r2SCAN+U predicts that Ba2YFeO5 (P21/c) has a G of 41 GPa and a Young's modulus of 106 GPa.
r2SCAN+rVV10 predicts that NaSn4Se5 (100) (I4/m) has a surface energy of 0.35 J/m².
r2SCAN meta-GGA predicts that GdRuO4 (C2/c) has a G of 76 GPa and a Young's modulus of 197 GPa.
r2SCAN meta-GGA predicts that Er2CO (C2/c) (remark: 4f moments left out) has a magnetization M of 0.00 μB/atom.
r2SCAN meta-GGA predicts that Cs3TaO4 (Pnma) has a magnetization M of 0.00 μB/atom.
the study of doping limits (r2SCAN+rVV10, against HSE06's band edges) gives Ga2SiTe (I-42d) a CBM energy minus n-type Fermi-level pinning energy of 0.48 eV and a p-type pinning level E_pin − E_VBM of 0.05 eV.
HSE06 hybrid DFT gives Sr2MgTeO6 (C2/m) a calculated lowest direct bandgap of 4.66 eV.
r2SCAN+rVV10 gives Pb23CoSn8Te32 (Cm) a maximum on-site magnetic moment of 2.39 μ_B, a magnetisation μ0M of 0.00 T and an E(lowest non-FM order) − E(FM) of -5 meV per magnetic atom.
r2SCAN meta-GGA gives CeRhZn2 (131) (Cmcm) a surface energy of 1.26 J/m².
r2SCAN meta-GGA predicts that CaTi4N6 (Cmcm) has a volumetric mass density of 4.49 g/cm^3, a formation energy ΔEcp relative to the most competing phases of -1 meV atom⁻¹ and an atomization energy per atom of 6.19 eV/atom.
BEEF-vdW predicts that GdYO2 (P63/mmc) has a volumetric mass density of 6.16 g/cm^3, a formation energy ΔEcp relative to the most competing phases of 87 meV atom⁻¹ and a density of states at the Fermi energy of 0.37 per eV per atom.
r2SCAN meta-GGA gives RhPd3 (I4/mmm) a minimum site-exchange energy of two unlike atoms of -0.13 eV.
HSE06 hybrid DFT gives NaGaP (C2/m) a calculated lowest direct bandgap of 0.91 eV.
r2SCAN meta-GGA predicts that Gd3AlO6 (110) (Cmc21) (remark: with the H2O split) has a H2O adsorption energy at a metal or metalloid cation site of -1.84 eV and a relative energy of adsorption ΔEad(H2O) − ΔEad(NH3) at a surface metal or metalloid ion of -0.88 eV.
r2SCAN meta-GGA gives Gd3NCl6 (P-1) a bulk modulus B0 of 35 GPa.
r2SCAN meta-GGA predicts that Y4In2O (P21/m) has a bulk modulus B0 of 58 GPa.
In experiments on CoPt3 (Pm-3m), the volume is 14.06 Å³/atom (diffraction). r2SCAN+rVV10 predicts that L12-ordered CoPt3 has a mean atomic volume of 14.3 A^3/atom.
r2SCAN+rVV10 gives Bi24ReTe23Se24 (P1) a magnetization M of 0.00 μB/atom.
r2SCAN meta-GGA gives Ca2VN3 (C2/c) a G of 55 GPa and a Young's modulus of 141 GPa.
r2SCAN meta-GGA gives an interstitial Si atom in WMo (Fd-3m) (remark: sensitive to the k-mesh) an Eb of one added Si atom of -6.19 eV.
r2SCAN+U predicts that Sr7Cu8CoO16 (P1) has a volumetric mass density of 5.74 g/cm^3.
optB86b-vdW gives ScTiSe4 (P2/m) an exfoliation energy of 29.6 meV/Å².
RPBE predicts that SrZr2N3 (101) (Pnma) (remark: relaxed again into space group Cmcm, with a volume 19% larger than its try's) has an oxygen adsorption energy calculated with the RPBE functional of -1.547 eV.
r2SCAN+rVV10 gives Ga8Sb7As (F-43m) a calculated Eg of 0.00 eV.
r2SCAN+rVV10 gives Cu2InGaS4 (001) (I-42m) an IP of 4.98 eV.
HSE06 hybrid DFT predicts that Hg2Nb2O7 (Fd-3m) has a minimum direct CB1–CB2 splitting near the CBM (HSE06, up to 5 eV) of 2.43 eV.
r2SCAN meta-GGA gives the (11-22) surface of AlB2-type TaB2 (P6/mmm) a surface energy of 1.71 J/m².
r2SCAN meta-GGA gives Zr6N (P-31m) a G of 57 GPa and a Young's modulus of 145 GPa.
r2SCAN meta-GGA predicts that TbPdSn (Pnma) has a ΔEf of -0.99 eV/atom.
r2SCAN meta-GGA gives Zr6Co2N (10-4) (P21/c) (ISPIN = 1) a WF of 3.98 eV.
r2SCAN meta-GGA gives Sc2Pd3Ga (P-3m1) a mean atomic volume of 16.6 A^3/atom.
r2SCAN meta-GGA gives ZrBeB (P-6m2) a volumetric mass density of 5.23 g/cm^3, a formation energy ΔEcp relative to the most competing phases of 19 meV atom⁻¹, an atomization energy per atom of 5.86 eV/atom and a density of states at the Fermi energy of 0.35 per eV per atom.